Calculated properties

| formula | space group | method | remark | V/N [Å³ per atom] | measured |
|---|---|---|---|---|---|
| tetragonal NiMg2 | I4/mcm, #140 | LDA | - | 16 | NiMg2 (P6222): volume 17.17 Å³/atom (diffraction) |
| orthorhombic MoGeSi | Fdd2, #43 | PBEsol | - | 14 | - |
| TiVMnCo | P4mm | PET-OMat-S (machine-learned potential) | - | 12 | - |
| monoclinic MoSnS2Se2 | Cm, #8 | PBE+D3(BJ) | - | 21 | - |
| Y2ScGaAl2N6 | C2 | PBEsol | - | 11 | - |
| hexagonal SnFe3 | P63/mmc, #194 | SevenNet-0 (machine-learned potential) | - | 14 | volume 13.98 Å³/atom (diffraction) |
| cubic CaCl2 | Fm-3m, #225 | PBEsol | - | 24 | CaCl2 (Pnnm): volume 28.09 Å³/atom (diffraction) |
| orthorhombic Si2GeO6 | C222, #21 | MACE-MPA-0 (machine-learned potential) | - | 15 | - |
| trigonal GaIn2Sc6N9 | P-31m, #162 | PBE | - | 12 | - |
| monoclinic V2CdMnO7 | C2, #5 | PET-OMat-S (machine-learned potential) | not the ground state | 14 | - |
| monoclinic MgCaCl4 | C2/m, #12 | PBE+D3(BJ) | - | 25 | - |
| monoclinic Al6Pt3NiRu2 | Cm, #8 | PBEsol | - | 13 | - |